[HSE06] La₃Cu [Imm2, #44] (remark: doubtful: it includes the strain energy of another functional's geometry): formation energy = -0.03 eV/atom
[r²SCAN+D3(BJ)] Sb₄S₂SeTe₃ [Cm, #8], atomically thin sheet, 1 layer: cleavage energy = 0.34 J/m2
[PBEsol] ScTiCu₄Al₂ [P4/mmm, #123], neutral antisite Sc on the Cu sublattice (Sc(Cu)), 32-atom cell, from the pure elements: formation energy = 1.88 eV
[r²SCAN] ScTi₂VO₆ [R3, #146], neutral missing Sc atom (Va(Sc)), 40-atom cell: density of states within about 0.4 eV of the Fermi level = 0.400 states/eV per atom, spin polarisation near the Fermi level = 37.03 %, net spin moment of the cell = 12.98 μB, largest spin moment on one atom = 2.116 μB
[PBEsol] Ba2InReO6 [Fm-3m]: density of states within about 0.4 eV of the Fermi level = 0.340 states/eV per atom, spin polarisation near the Fermi level = 85.72 %, largest spin moment on one atom = 1.015 μB
[LDA] CaRuP [P4/nmm], (101) surface, 10.4 Å film: theoretical band gap = 0.00 eV
[r²SCAN] Sc₂ZrPd(110) surface [P4/mmm, #123], 7.0 Å film: surface energy = 1.38 J/m2
[r²SCAN] Fe₂PtPd [P4/mmm, #123]: density of states within about 0.2 eV of the Fermi level = 0.565 states/eV per atom, spin polarisation near the Fermi level = -53.55 %, largest spin moment on one atom = 3.187 μB
[r²SCAN] orthorhombic perovskite ScVO₃(001) surface, 10.0 Å film: surface energy = 1.77 J/m2
[r²SCAN] ordered CoGe₀.₂Si₀.₈(110) surface [P4/m, #83], 9.1 Å film: mean distance to the nearest neighbour = 2.271 Å, distance between the film's outermost nuclei = 7.944 Å, shortest distance between two atoms = 2.206 Å
[r²SCAN] ordered Hf₀.₅Zr₀.₃₇₅Ti₀.₁₂₅(110) surface [Pmn2₁, #31], 10.6 Å film: mean distance to the nearest neighbour = 2.980 Å, distance between the film's outermost nuclei = 9.096 Å, shortest distance between two atoms = 2.866 Å
[HSE06+D3(BJ)] β-vanadia, vanadium-site Se (Se(V)) (4-fold site), 1 in 8: theoretical widest gap near the Fermi level = 1.367 eV, theoretical gap between filled and empty levels = 1.222 eV, net spin moment of the cell = 1 μB, largest spin moment on one atom = 0.136 μB [observed: V2O5 (phase not stated): optical gap = 2.2 eV (undoped)]
[r²SCAN] YRhPO(100) surface [P4/nmm, #129], 5.9 Å film: density of states within about 0.2 eV of the Fermi level = 0.466 states/eV per atom
[PBEsol] RuNiSi, (001)-oriented slab, about 10 Å thick (on the ordered crystal's own axes), with Co for the outermost Ni: magnetic moment = 0.24 μB/atom
[TPSS] MgAg6Bi [P-6m2], neutral Bi-on-Ag antisite (site 2 of 2), 24-atom cell, from the pure elements (remark: doubtful: it includes the strain energy of another functional's geometry): formation energy = 0.38 eV
[HSE06] MgMnZn₆ [Amm2, #38]: theoretical band gap = 0.00 eV
[revTPSS] K₄PdP₂S₈ [P1̄, #2]: theoretical widest gap near the Fermi level = 1.860 eV, theoretical gap between filled and empty levels = 1.860 eV
[LDA] RhGa₄ [P4̄2₁c, #114]: theoretical band gap = 0.00 eV
[optB88-vdW] RbAuS2 [P4/mbm], (101) surface, 14.5 Å film: ionization potential = 4.55 eV
[HSE06] TiRuSi [Pnma, #62], Ti-site Nb (Nb(Ti)), 1 in 8: density of states within about 0.4 eV of the Fermi level = 0.287 states/eV per atom
[PBEsol] AgCu6Ga [Amm2]: volume = 12.4 Å³/atom
[SCAN+rVV10] Tl2ReCl2Br4 [C2/m], (001) surface, 11.8 Å film (remark: not the ground state): largest spin moment on one atom = 2.398 μB
[WC] AgAlSiTe2Se2 [C2] (remark: doubtful: it includes the strain energy of another functional's geometry): energy of mixing from AgAlSiTe4 and AgAlSiSe4 in the I-4 structure = 13.38 meV/atom
[r²SCAN+rVV10] KLiCrO4 [I-4], (100) surface, 5.5 Å film: ionization potential = 5.92 eV
[PBEsol] LaRh₂P₂ [P3₂21, #154], neutral interstitial P (Pᵢ), 30-atom cell: density of states within about 0.4 eV of the Fermi level = 0.488 states/eV per atom
[HSE06] Y3Ir2AgIn3 [P31m], Zn substituting for Ir, 1 in 6: density of states within about 0.4 eV of the Fermi level = 0.436 states/eV per atom
[LDA] Pb₆STe₅(101̄0) surface [P3̄m1, #164], 3.9 Å film (remark: doubtful: it includes the strain energy of another functional's geometry): surface energy = 0.60 J/m2
[r²SCAN] Mg₈Pd₂Sn₃(100) surface [Cmmm, #65], 8.7 Å film: theoretical band gap = 0.00 eV
[r²SCAN] Ba2CuGeSi2 [Fmmm], neutral Cu-on-Si antisite, 24-atom cell: mean outward shift of the defect site's first shell of neighbours = 0.071 Å, largest shift of a host atom = 0.136 Å
[PBEsol] BaZrN2 [P4/nmm], (100) surface, 4.1 Å film: theoretical smallest direct gap = 1.802 eV [observed: bulk BaZrN2 (P4/nmm): smallest direct gap = 1.99 eV (298 K, diffuse reflectance)]
[HSE06] HfZrSn [Pnma, #62]: theoretical band gap = 0.00 eV
[r²SCAN] VNiP [P6̄2m, #189], Ni-site Fe (Fe(Ni)), 1 in 9 (remark: doubtful: the average over energy may be far from the value at the Fermi level itself, and can even change the other way): density of states within about 0.4 eV of the Fermi level = 0.870 states/eV per atom